Calculated properties

Within PET-OMAD-S (machine-learned potential), Ga3PAs2 in Imm2 (-2.25% uniaxial strain along [001], other dimensions held) (remark: without LO-TO splitting) is found to have a top optical phonon of 361 cm-1. ZnSr2TeO6 in C2/m was studied in SevenNet-0+D3(BJ) (machine-learned potential) (remark: without LO-TO splitting), where its top optical phonon equals 703 cm-1. Within GFN1-xTB (tight binding), zincblende SiGe in F-43m (P = 4 GPa) (remark: without LO-TO splitting) is found to have a top optical phonon of 362 cm-1. As measured, Si0.5Ge0.5 (diamond-type random alloy, Fd-3m) has a highest zone-centre phonon of 490 cm⁻¹ (film, 300 K, Raman scattering). Na3CsSe6 in Cm was studied in PET-MAD-S 1.6 (machine-learned potential) (remark: without LO-TO splitting), where its top optical phonon equals 257 cm-1. In6PAs5 in P3m1 was studied in SevenNet-l3i5 (machine-learned potential) (remark: without LO-TO splitting), where its top optical phonon equals 311 cm-1. hexagonal close-packed Re (uniaxial [1-100] strain of +1.6%) was studied in PBE (remark: without LO-TO splitting), where its top optical phonon equals 114 cm-1. Within PBE+D3(BJ), HfNI in R-3m (remark: without LO-TO splitting) is found to have a top optical phonon of 596 cm-1. PtCo3Si4 in R3 was studied in PET-OMat-S (machine-learned potential) (remark: without LO-TO splitting), where its top optical phonon equals 394 cm-1. Within EAM (force field), hexagonal close-packed Ni (remark: without LO-TO splitting) is found to have a top optical phonon of 289 cm-1. Within PET-MAD-S 1.6 (machine-learned potential), CsCl-type CsBr (P = 3 GPa) (remark: without LO-TO splitting) is found to have a top optical phonon of 100 cm-1. When CsBr (Pm-3m) at ambient pressure is measured, the highest zone-centre phonon is 76.39 cm⁻¹ (measured phonon dispersion). Hf2CaBaO6 in I-42m was studied in MACE-MPA-0 (machine-learned potential) (remark: without LO-TO splitting), where its top optical phonon equals 771 cm-1. Within r2SCAN, a sheet of B2PN (biaxially strained in plane by +1.5%) (remark: without LO-TO splitting) is found to have a top optical phonon of 1188 cm-1. Within SevenNet-0 (machine-learned potential), IrMnCaP2 in I-4m2 (remark: without LO-TO splitting) is found to have a top optical phonon of 379 cm-1. Within PET-OMAD-S (machine-learned potential), Sn7Si3 in Imm2 (remark: without LO-TO splitting) is found to have a top optical phonon of 321 cm-1. alpha-SnS ((100) in-plane biaxial strain of +1.2%) was studied in LDA (remark: without LO-TO splitting), where its top optical phonon equals 280 cm-1. YScN2 in P4/mmm was studied in PBE (remark: without LO-TO splitting), where its top optical phonon equals 512 cm-1. V2ZrHfO8 in C222 was studied in CHGNet 0.3.0 (machine-learned potential) (remark: without LO-TO splitting), where its top optical phonon equals 772 cm-1. Cd2SSe in P63mc was studied in PET-MAD-S 1.6 (machine-learned potential) (remark: without LO-TO splitting), where its top optical phonon equals 283 cm-1. Within LDA, WC-type NbN (uniaxial [0001] strain of +1%, laterally clamped) (remark: without LO-TO splitting) is found to have a top optical phonon of 540 cm-1. Within PW91, GeSi3 in P3m1 ((0001) in-plane biaxial strain of +2.4%) (remark: without LO-TO splitting) is found to have a top optical phonon of 458 cm-1. As measured, Si0.75Ge0.25 (diamond-type random alloy, Fd-3m) has a highest zone-centre phonon of 502 cm⁻¹ (film, 300 K, Raman scattering). Ta2MoCd in Fm-3m was studied in PBE (remark: without LO-TO splitting), where its top optical phonon equals 187 cm-1. Within r2SCAN, HgCdSSe in P3m1 (remark: without LO-TO splitting) is found to have a top optical phonon of 255 cm-1. AgIrMoTa in Pmm2 was studied in PET-OMat-S (machine-learned potential) (remark: without LO-TO splitting), where its top optical phonon equals 223 cm-1. ZrTiN2 in P4/mmm (P = 4 GPa) was studied in PET-MAD-S 1.6 (machine-learned potential) (remark: without LO-TO splitting), where its top optical phonon equals 556 cm-1.